We ran DFT-LDA on MgSb₂ (P2₁/m) and found that its ΔH_f is -0.11 eV/atom.
We ran PW91 on rock-salt SiC (Fm-3m) and found that its ΔH_f is 0.48 eV/atom. When SiC (phase not stated) is measured, the formation enthalpy is -65.3 kJ/mol (298 K).
We ran vdW-DF on GeBi₄Te₇ (P3̄m1) and found that its ΔH_f is -0.23 eV/atom. When it is measured, the formation enthalpy is -191 kJ/mol (quantitative DTA).
We ran PET-OMAD-S (machine-learned potential) on Ti₃Pt₂CuAl₆ (Imm2) and found that its ΔH_f is -0.60 eV/atom.
We ran optB88-vdW on ordered Si₀.₅Ge₀.₅ (P6₃/mmc) and found that its ΔH_f is 0.46 eV/atom.
When ordered ZnS₀.₅Se₀.₅ (R3m) is calculated with PBE+D3, the ΔH_f is -0.78 eV/atom.
When FePtNi (Imm2) is calculated with BLYP, the ΔH_f is -0.18 eV/atom.
We ran PET-OMAD-S (machine-learned potential) on an isolated sheet of SnP₅ and found that its ΔH_f is 0.48 eV/atom.
We ran DFT-LDA on KLaTa₂O₆ (P4/mmm) (remark: doubtful: it includes the strain energy of another functional's geometry) and found that its ΔH_f is -3.17 eV/atom.
When WSnSe₄ (P6̄m2) is calculated with DFT-LDA, the ΔH_f is -0.20 eV/atom.
When hexagonal GeSb4Te7 (P-3m1) is calculated with rVV10, the ΔH_f is -0.12 eV/atom. Experimentally, it has a formation enthalpy of -135.32 kJ/mol (layered tetradymite-like, 298 K, silver-saturated, extrapolated from 455-505 K, EMF of galvanic cells).
When CuAu-ordered Ga2SbAs (P-4m2) is calculated with SevenNet-l3i5+D3(BJ) (machine-learned potential), the ΔH_f is -0.18 eV/atom.
When Ta₂WSi₆ (C222) is calculated with DFT (PBE), the ΔH_f is -0.40 eV/atom.
We ran DFT (PBEsol) on In₂BSb₃ (Imm2) and found that its ΔH_f is 0.20 eV/atom.
We ran AM05 on TaTiS₂Se₂ (P3m1) (remark: doubtful: it includes the strain energy of another functional's geometry) and found that its ΔH_f is -0.99 eV/atom.
When SnZnO₂ (R3m) is calculated with DFT-LDA (remark: doubtful: it includes the strain energy of another functional's geometry), the ΔH_f is -1.39 eV/atom.
When Pb₂NbTiO₆ (P4mm) is calculated with DFT (PBEsol), the ΔH_f is -2.26 eV/atom.
When ordered Pd₂Ge₀.₇₅Si₀.₂₅ (P6̄m2) is calculated with r2SCAN meta-GGA, the ΔH_f is -0.40 eV/atom.
We ran r2SCAN meta-GGA on Ga3Al3NSb5 (Pmm2) (remark: doubtful: it includes the strain energy of another functional's geometry) and found that its ΔH_f is -0.04 eV/atom.
When WSeTe (P-3m1) (P-3m1 order with 14% unlike pairs) is calculated with DFT-LDA (remark: doubtful: it includes the strain energy of another functional's geometry), the ΔH_f is -0.32 eV/atom.
We ran PET-OMAD-S (machine-learned potential) on GaB₅N₄P₂ (Cm) (remark: doubtful: it includes the strain energy of another functional's geometry) and found that its ΔH_f is -0.34 eV/atom.
When TiAl3-type TaPd₃ is calculated with DFT (PBE), the ΔH_f is -0.48 eV/atom. Experimentally, it has a formation enthalpy of -144.4 kJ/mol (direct synthesis calorimetry at 1473 K).
We ran MACE-MPA-0 (machine-learned potential) on TeSe₃ (Fmmm) and found that its ΔH_f is 0.12 eV/atom.
When Ti₂PtNiSi₂ (P2₁/m) is calculated with revPBE (remark: doubtful: it includes the strain energy of another functional's geometry), the ΔH_f is -0.87 eV/atom.
We ran optB88-vdW on Ta₂VN₃ (P6̄) (remark: doubtful: it includes the strain energy of another functional's geometry) and found that its ΔH_f is -1.46 eV/atom.
We ran LAK on ordered Ge₀.₂₅Si₀.₇₅O₂ (C2) (remark: doubtful: it includes the strain energy of another functional's geometry) and found that its ΔH_f is -2.75 eV/atom.
When ordered Co₂Hf₀.₅Zr₀.₅Si₂ (Cmmm) is calculated with DFT (PBE), the ΔH_f is -0.79 eV/atom.
We ran DFT (PBE) on ordered LiBr₀.₇₅Cl₀.₂₅ (Pm3̄m) and found that its ΔH_f is -1.67 eV/atom.
We ran DFT (PBE) on SnIn₂S₂Te₂ (I4̄m2) and found that its ΔH_f is -0.22 eV/atom.
We ran DFT (PBEsol) on ordered Sr₀.₅Ca₀.₅CuS₂ (P4/mmm) (remark: doubtful: it includes the strain energy of another functional's geometry) and found that its ΔH_f is -1.06 eV/atom.
When ScInSi₂O₇ (C2) is calculated with DFT (PBEsol), the ΔH_f is -2.81 eV/atom.
When Ga₄Al₃As₇ (R3m) is calculated with DFT-LDA (remark: doubtful: it includes the strain energy of another functional's geometry), the ΔH_f is -0.40 eV/atom.